At the DFT (LDA) level, rhombohedral NaAsF6 in R-3 shows a formation enthalpy of -2.64 eV/atom.
At the mBJ level, Al1 N2 Y1 in R-3m, no. 166 shows a direction-averaged hole mass mh (harmonic mean) of 0.540 m_e.
According to rev-vdW-DF2, S4 V1 W1 in P-6m2, no. 187 has an atomic volume of 17.5 Å^3/atom.
At the MACE-MPA-0 (machine-learned potential) level, VWC2 in Pmm2 (remark: without LO-TO splitting) shows a highest Γ-point phonon frequency of 606 1/cm.
At the DFT-PBE level, Mg1 O6 Sn3 Zn2 in P3m1, no. 156 (remark: without LO-TO splitting) shows a highest Γ-point phonon frequency of 574 1/cm.
At the PBE+D3(BJ) level, Janus SnSSe in P3m1 (at 1.5 GPa) (remark: without LO-TO splitting) shows a highest Γ-point phonon frequency of 308 1/cm.
At the DFT-PBE level, HoMn4As2 in P42/mnm shows a formation enthalpy of -0.42 eV/atom.
According to DFT-r2SCAN, GaAlO3 in R3c has a formation enthalpy of -2.68 eV/atom.
At the rVV10 level, Ge1 Pt3 in Fm-3m, no. 225 (at 15 GPa) shows a DOS within ~0.2 eV of EF of 0.587 states/eV per atom and a mean magnitude of the group velocity on the Fermi surface of 6.336 10⁵ m/s.
According to DFT-PBEsol, Cd3 S2 Se1 in P3m1, no. 156 (-2% biaxial strain in the (10-10) plane) has a direction-averaged hole mass mh (harmonic mean) of 0.277 m_e, a total energy per atom referenced to zero strain of 5.217 meV atom⁻¹ and an average in-plane stress (tensile positive) of -1.530 GPa.
According to PET-OMAD-S+D3(BJ) (machine-learned potential), an isolated sheet of Br4 Cd1 Pb1 (+1% biaxial strain in its plane) has a total energy per atom referenced to zero strain of 0.798 meV atom⁻¹ and a mean normal membrane stress (tension positive) of 0.257 N/m.
According to PBE+U, Al3 Eu2 Hg6 in R-3c, no. 167 has a formation enthalpy of -0.26 eV/atom.
According to optB88-vdW, Cr1 O6 W1 in Amm2, no. 38 has a me* of 0.63 m_e.
According to HSE06@PBE, As1 Bi1 K2 S6 Sn1 in P3, no. 143 (+2% biaxial strain in the (0001) plane) has a calculated bandgap of 1.74 eV.
At the MACE-MPA-0 (machine-learned potential) level, B4 Co6 Li1 in P-6m2, no. 187 shows a frequency of the lowest Γ-point optical mode (negative values denote imaginary frequencies) of 134.0 1/cm.
At the PBE+D3(BJ) level, CuMgS2 in P-6m2 shows an atomic volume of 19.3 Å^3/atom.
At the SevenNet-0 (machine-learned potential) level, Al4 Ta1 Ti1 in Imma, no. 74 shows a formation enthalpy of -0.41 eV/atom.
At the PBE+D3(BJ) level, Ga4 S1 Se2 Te1 in R3m, no. 160 (+2.4% biaxial strain in the (0001) plane) shows a total energy per atom referenced to zero strain of 8.296 meV atom⁻¹ and an average in-plane stress (tensile positive) of 2.230 GPa.
According to SevenNet-0 (machine-learned potential), SnPb3CGe3 in Cm has a frequency of the lowest Γ-point optical mode (negative values denote imaginary frequencies) of 20.18 1/cm.
At the PET-OMAD-S (machine-learned potential) level, RhCu2Al6 in P2/m shows a B0 of 106 GPa.
At the PET-MAD-S 1.6 (machine-learned potential) level, Al1 C1 Nb1 Ti1 in P63mc, no. 186 shows an atomic volume of 14.1 Å^3/atom.
At the HSE06@PBE level, K2PtF6 in P-3m1 shows a calculated smallest direct gap of 4.762 eV.
According to DFT-PBE, Co1 Fe2 Ni1 in Pmm2, no. 25 has a magnetization M of 1.85 μB per atom.
At the GW (G0W0@PBE) level, Br4 Cd1 Hg1 in P-4m2, no. 115 (+0.75% biaxial strain in the (001) plane) shows a calculated bandgap of 3.13 eV.
According to PET-MAD-S 1.6 (machine-learned potential), C5 Hf1 Si4 in R3m, no. 160 (remark: without LO-TO splitting) has a highest Γ-point phonon frequency of 908 1/cm.
At the DFT-PBE level, Ag1 Al2 Co1 in P4/mmm, no. 123 (on the lattice of CoCuAl2) shows a DOS within ~0.2 eV of EF of 0.361 states/eV per atom, a mean magnitude of the group velocity on the Fermi surface of 6.076 10⁵ m/s, a DOS spin polarization near EF of -10.27 % and a largest local magnetic moment (spin contribution) of 0.518 μB.
According to DFT-PBEsol, CdAgCu in Imma (-2% biaxial strain in the (010) plane) has a d_max from Cd to its first coordination shell of 3.284 angstrom and an ε⊥ (normal to the (010) plane) of 2.520 %.
According to rVV10, Ge1 Sn1 Te2 in Pmn21, no. 31 (-2.25% biaxial strain in the (010) plane, other dimensions held) (remark: doubtful) has a DOS within ~0.2 eV of EF of 0.061 states/eV per atom.
At the DFT-r2SCAN level, N7 Nb6 Ta1 in R-3, no. 148 (at 3 GPa) shows an atomic volume of 10.7 Å^3/atom.
According to SevenNet-l3i5+D3(BJ) (machine-learned potential), Ca2TiSiO6 in P4/mmm (+0.5% uniaxial strain along [110]) has an atomic volume of 10.4 Å^3/atom. Measurements on unstrained Ca2TiSiO6 (Fm-3m) find a volume of 10.17 Å³/atom (diffraction).
At the PET-OMat-S (machine-learned potential) level, InGaZnO4 in R3m shows an atomic volume of 12.2 Å^3/atom.
According to PBE+U, BaCr2Al2O7 in Cmcm has an atomic volume of 13.1 Å^3/atom.